Calculated properties

Co (space group Fm-3m) by PBE -> c12 163.9 GPa, c44 138.9 GPa, maximum local spin moment 1.683 μ_B, Poisson's ratio (Voigt–Reuss–Hill average) 0.291, isotropic aggregate VP 6.110 km/s, vt (polycrystal) 3.317 km/s [measured: C12 160 GPa (298 K), C44 92 GPa (298 K), Poisson's ratio 0.337 (β (fcc), 298 K); Co (P63/mmc): longitudinal speed of sound 5.73 km/s (298 K), transverse speed of sound 3000 m/s; Co (cubic close-packed (fcc), nanocrystalline, Fm-3m): ordered moment 1.8 μB (film, 21.6 nm, for Co, 300 K, SQUID magnetometry)]
Ni (space group Fm-3m) by PBE -> c12 158.7 GPa, c44 129.9 GPa, maximum local spin moment 0.627 μ_B [measured: C12 147.3 GPa (fcc), C44 123.5 GPa (fcc, single crystal, 300 K), ordered moment 0.6 μB (fcc, for Ni, 0 K, neutron diffraction)]
fcc Fe (space group Fm-3m) by PBE (remark: not the ground state) -> c12 148.7 GPa, c44 184.3 GPa, maximum local spin moment 1.003 μ_B [measured: C12 122 GPa (fcc, 1428 K), C44 77 GPa (γ (fcc), single crystal, 1428 K, adiabatic, approximate), ordered moment 0.7 μB (γ (fcc), for Fe, approximate, metastable γ-Fe at low temperature)]